DFT results

At the r2SCAN meta-GGA level, MoP2 (Cmc21) shows a plasma energy in r2SCAN of 2.09 eV, a resistivity at 300 K of a square wire 8 nm wide in r2SCAN of 65.8 μΩ cm, a phonon-limited resistivity at 77 K by Ziman's formula in r2SCAN of 2.71 μΩ cm, a rise of the phonon-limited resistivity with temperature at 300 K of 0.43 % per K, a Drude lifetime of the electrons at 300 K in r2SCAN of 28.2 fs and a ratio of the highest to the lowest resistivity by direction in r2SCAN of 1.86.
According to r2SCAN+rVV10, Na2CuAlSb2 (Ibam) has a density of 4.53 g/cm³, an energy above competing phases of 39 meV/atom and a cohesive energy of 2.98 eV/atom.
At the Boltzmann equation in PET-MAD, on a structure that the potential relaxed and DFT didn't level, TiGeO4 (I41md) (temperature: 300) shows a mean lattice thermal conductivity at 300 K by the Boltzmann equation in a learned potential of 8.65 W/(m K), a lattice thermal conductivity in its best direction at 300 K by the Boltzmann equation in a learned potential of 9.90 W/(m K), a lattice thermal conductivity in its worst direction at 300 K by the Boltzmann equation in a learned potential of 8.02 W/(m K), a ratio of the best direction's lattice thermal conductivity to the worst's at 300 K by the Boltzmann equation in a learned potential of 1.23, a mean lattice thermal conductivity with one isotope of each element at 300 K by the Boltzmann equation in a learned potential of 8.72 W/(m K) and a mean width of the phonons, as a share of their frequency, at 300 K by the Boltzmann equation in a learned potential of 3.2 %.
Measurements on AuRbS (Cmcm) find a volume of 29.63 Å³/atom (diffraction). At the r2SCAN+rVV10 level, AuRbS (Cmcm) shows a volume of 28.8 Å³ per atom.
In the lab, Zn2CaAs2 (P-3m1) shows a density of 5.06 g/cm³ (CaAl2Si2 type, X-ray density, X-ray diffraction). At the HSE06 hybrid DFT level, Zn2CaAs2 (P-3m1) shows a calculated least direct gap of 1.24 eV and a density of 5.04 g/cm³.
At the optB86b-vdW level, Pd2LaP2 (I4/mmm) shows a density of 7.85 g/cm³, an energy above competing phases of -3 meV/atom and a states at Fermi level of 0.30 per eV per atom.
At the r2SCAN, of the electrons alone, at long wavelengths level, tetragonal TlS (I4/mcm) shows a birefringence of 0.311 and a refractive index of 2.921.
When HgAg2I4 (I-4) is measured, the volume is 36.01 Å³/atom (diffraction). At the r2SCAN meta-GGA level, HgAg2I4 (Pmn21) shows a volume of 38.4 Å³ per atom.